At the r2SCAN level, Tl2SrPbI6 [C2/m] (remark: doubtful) shows a mh* (harmonic average over directions) of 1.453 mₑ.

At the WC level, KNaH2Te2 [Pm] (+2.4% [010] uniaxial strain) shows an average volume per atom of 26.2 A^3/atom.

At the EAM (force field) level, ε-Fe shows a stiffness matrix element C44 of 29.84 GPa.

According to rVV10, GeBi2Te4 [R-3m] (-2% biaxial strain in the (0001) plane) has a minimum optical phonon frequency ω_min at the Γ point (imaginary modes negative) of 29.09 cm-1.

At the PBE+U level, Gd5In2Bi6 [P2/m] shows a magnetic moment per atom of 2.25 Bohr magnetons per atom.

According to PBE, Li9Ge4 [P63/mmc] (+1.2% [0001] uniaxial strain) has a mean strain normal to the load axis of 0.036 %.

According to PBE, Rb2Mn3GeAs4 [C222] has a magnetic moment per atom of 0.50 Bohr magnetons per atom.

According to SevenNet-l3i5 (machine-learned potential), La2TiCoS6 [Fm-3m] has a formation energy per atom of -1.37 eV atom⁻¹.

According to LDA, Ba2ZrTiO6 [P4/mmm] has a cell length a of 4.067 Å, a unit cell dimension c of 8.065 Å, a mass per unit volume of 6.345 g/cm3, a mean nearest-neighbour (NN) spacing of 2.154 Å, a minimum first-shell coordination distance d_min of Ti of 1.922 Å and a maximum distance from Ti to its first-shell neighbors of 2.033 Å.

According to PBEsol, Hg6S5Se [P3m1] (remark: doubtful) has a VRH shear modulus G of 14.53 GPa, a Young's modulus (Voigt–Reuss–Hill average) of 40.24 GPa, a stiffness matrix element C11 of 78.43 GPa, a stiffness matrix element C12 of 53.65 GPa, a stiffness matrix element C13 of 42.29 GPa and a stiffness matrix element C33 of 90.59 GPa.

At the HSE06@PBE level, Na4B2O5 [C2/c] shows a calculated bandgap energy of 5.39 eV.

At the PBE level, ZrMoN2 [P-3m1] shows an average volume per atom of 11.1 A^3/atom.

According to rSCAN, AlIn2GaAs4 [P-42m] (-0.8% [001] uniaxial strain) has a CBM effective mass of 0.05 mₑ.

According to PBE, GeSi5C6 [P3m1] (lattice fixed to that of SnSi5C6) has an ε(0) of 10.9.

According to GW (G0W0 from PBEsol), Na3Li3Sb2 [P3m1] (lattice fixed to that of Na3Li3As2) has a calculated smallest direct gap of 2.004 eV.

According to PET-OMat-S (machine-learned potential), AgIn [P4/mmm] (ε_biax = +1% in the (100) plane) has a minimum optical phonon frequency ω_min at the Γ point (imaginary modes negative) of 69.38 cm-1.

At the PBEsol level, In3Sn [Pmmn] shows a density of electronic states g(E) within roughly 0.2 eV on either side of the Fermi level of 0.512 states/eV per atom.

At the PET-MAD-S 1.6 (machine-learned potential) level, In4GaP5 [R3m] shows a VRH shear modulus G of 32.94 GPa, a Young's modulus (Voigt–Reuss–Hill average) of 84.83 GPa, a stiffness matrix element C11 of 116.1 GPa, a stiffness matrix element C12 of 44.55 GPa, a stiffness matrix element C13 of 36.63 GPa and a stiffness matrix element C33 of 131.7 GPa.

At the PBEsol level, InAl3N4 [P3m1] (ε_biax = -1% in the (0001) plane) shows an ε(0) of 9.6.

According to PBE, AlSbO4 [P3121] (at 6 GPa) has a cell length a of 4.885 Å, a unit cell dimension c of 11.61 Å, a mass per unit volume of 4.419 g/cm3, a mean nearest-neighbour (NN) spacing of 1.782 Å, a minimum first-shell coordination distance d_min of Sb of 1.885 Å and a maximum distance from Sb to its first-shell neighbors of 1.897 Å.

At the MACE-MPA-0 (machine-learned potential) level, Gd2O3 [P-3m1] (lattice fixed to that of Y2O3) shows a minimum optical phonon frequency ω_min at the Γ point (imaginary modes negative) of 99.45 cm-1.

At the PBEsol level, AgBeAs [P63/mmc] (remark: doubtful; without LO-TO splitting) shows a maximum zone-center phonon frequency (no LO-TO splitting) of 685 cm-1.

At the PBE level, KInSe2 [I-42d] (ε_biax = -2% in the (001) plane) shows an average volume per atom of 34.7 A^3/atom. In the lab, unstrained KInSe2 (C2/c) shows a volume of 31.17 Å³/atom (diffraction).

At the PBE+D3(BJ) level, SnCl4 [P2/c] (remark: without LO-TO splitting) shows a maximum zone-center phonon frequency (no LO-TO splitting) of 351 cm-1.